Computed values

compound	symmetry	system	theory	remark	result	lab value
Ge	Fm-3m	-	PBE+rVV10L	-	computed band gap 0.00 eV	-
SrMgHfZrO6	Pmm2	-	SevenNet-0+D3(BJ) (machine-learned potential)	-	volume 14.4 Å³/atom	-
Zn3Pb2SiCl18	-	sheet	r2SCAN	-	formation energy -1.07 eV/atom	-
trigonal ordered Mg0.5Zn0.5O	P3m1, no. 156	-	LDA	-	computed band gap 1.50 eV	Mg0.5Zn0.5O (alloy, P63mc): band gap = 4.5 eV (film)
monoclinic CoNi3Si4 (cobalt nickel silicide)	Pm, no. 6	(010) biaxial strain, ε = +4.5%	PBE	-	lattice constant a 5.460 Å; lattice constant b 3.001 Å; lattice constant c 5.985 Å; density 5.881 g/cm³; mean distance to the nearest neighbour 2.312 Å; shortest distance from Ni to its first shell of neighbours 2.307 Å	-
monoclinic Si2GeN4	P21/m, no. 11	shear strain of +1.2% between the [100] and [010] directions	PET-OMat-S+D3(BJ) (machine-learned potential)	-	energy relative to the unstrained cell 0.410 meV/atom; shear stress 0.950 GPa	-
rhombohedral ordered Ta0.8Nb0.2C	R-3m, no. 166	-	PET-MAD-S 1.6 (machine-learned potential)	without LO-TO splitting	highest zone-center phonon 610 cm-1	-
SnSi7C8	Cm	-1% biaxial strain in the (001) plane	PBEsol	doubtful	hole mass (harmonic mean over directions) 0.618 m_e	-
monoclinic RuNi3Si4 (ruthenium nickel silicide)	Pm, no. 6	(001) biaxial strain, ε = +0.5%	LDA	-	density of states within about 0.2 eV of the Fermi level 0.235 states/eV per atom	-
orthorhombic AgSbPCl	Amm2, no. 38	-	PBE+D2	-	density of states within about 0.2 eV of the Fermi level 0.194 states/eV per atom	-
MnWO4	Cmmm	spins ferromagnetic	revPBE	-	magnetic moment 0.72 μB/atom	-
orthorhombic HfZr2SiO8	Amm2, no. 38	-	SevenNet-0 (machine-learned potential)	-	volume 11.4 Å³/atom	-
wurtzite BeO	P63mc, no. 186	-	PBE	-	volume 7.0 Å³/atom	volume = 6.90 Å³/atom (diffraction)
Hg2SeTe	R-3m	at 1.5 GPa	PBE	-	lattice constant a 4.180 Å; lattice constant c 20.62 Å; density 9.700 g/cm³; mean distance to the nearest neighbour 2.935 Å; shortest distance from Se to its first shell of neighbours 2.907 Å; longest distance from Se to its first shell of neighbours 2.907 Å	-
monoclinic Ag9In2Sn intermetallic	P2/m, no. 10	-	PBEsol	-	formation energy -0.05 eV/atom	-
trigonal ordered Si0.5Ge2.5C	P3m1, no. 156	-	r2SCAN	doubtful: it includes the strain energy of another functional's geometry	formation energy 0.51 eV/atom	-
cubic Cs2HgBiF6 (cesium mercury bismuth fluoride)	Fm-3m, no. 225	under 4 GPa pressure	PBE	-	density of states at the Fermi level 0.331 states/eV per atom	-
Ti3NbFe2B	Fd-3m	-	PBE	-	magnetic moment 0.00 μB/atom	-
Mo3SSe5	-	2D sheet	PBE	doubtful	ionization potential 5.31 eV	-
SrTi2SnO6	P4/mmm	-	MACE-MPA-0 (machine-learned potential)	-	formation energy -2.82 eV/atom	-
trigonal Hf3V3C4 (hafnium vanadium carbide)	P3m1, no. 156	-	PBEsol	-	density of states within about 0.2 eV of the Fermi level 0.513 states/eV per atom	-
PtFe	R-3m	-1% biaxial strain in the (0001) plane	PBEsol	not the ground state	lattice constant a 2.657 Å; lattice constant c 25.86 Å; density 15.81 g/cm³; mean distance to the nearest neighbour 2.552 Å; shortest distance from Pt to its first shell of neighbours 2.602 Å; longest distance from Pt to its first shell of neighbours 2.883 Å	unstrained PtFe (tetraferroplatinum, P4/mmm): density = 15.07 g/cm³
tetragonal CrTiN2 (chromium titanium nitride)	P4/mmm, no. 123	+1.2% uniaxial strain parallel to [001]	PBEsol	-	mean transverse strain -0.190 %	-
cubic Sr4Bi3 intermetallic	I-43d, no. 220	-1.2% uniaxial strain parallel to [111]	PBE	-	computed band gap 0.00 eV	-
monoclinic ordered Hf0.25Ti0.75O2	P2, no. 3	-	r2SCAN0	-	computed smallest direct gap 5.288 eV	-
LiFe2ZnAs2	P4mm	+2% uniaxial strain along [001]	PBEsol	-	density of states within about 0.2 eV of the Fermi level 0.635 states/eV per atom; energy relative to the unstrained cell 3.141 meV/atom; uniaxial stress, positive in tension 3.067 GPa	-
Ti4NbN5	I4/m	-1.5% biaxial strain in the (001) plane	GFN1-xTB (tight binding)	-	volume 8.4 Å³/atom	-
tetragonal Sr2AlNbO6 (strontium aluminum niobium oxide)	P4/mmm, no. 123	-	PBEsol	-	density 5.486 g/cm³; mean distance to the nearest neighbour 2.098 Å; lattice constant a 5.473 Å; lattice constant c 3.952 Å; mean distance from the Al site to its 6 nearest neighbours 1.939 Å	-
trigonal ordered In0.75Ga0.25Te0.5Se0.5	P3m1, no. 156	(0001) biaxial strain, ε = +2%	PET-OMAD-S+D3(BJ) (machine-learned potential)	-	energy relative to the unstrained cell 5.349 meV/atom; mean in-plane stress, positive in tension 1.422 GPa	-
PbIn	R-3m	on the lattice of HgIn	PBEsol	-	density of states within about 0.2 eV of the Fermi level 0.502 states/eV per atom; mean Fermi velocity 12.48 10⁵ m/s; Drude plasma energy (mean over directions) 10.44 eV; Drude plasma energy (in the basal plane) 10.25 eV; Drude plasma energy (along c) 10.81 eV; resistivity times mean free path, ρλ (mean over directions) 6.788 10⁻¹⁶ Ω m²	-
Tl3AsO3	R3m	-	PBEsol	without LO-TO splitting	highest zone-center phonon 635 cm-1	-
orthorhombic ordered Hf0.5Ti0.5Ge	Cmmm, no. 65	-1.5% uniaxial strain parallel to [010]	PBE	-	longest distance from Hf to its first shell of neighbours 3.115 Å; mean transverse strain 0.335 %	-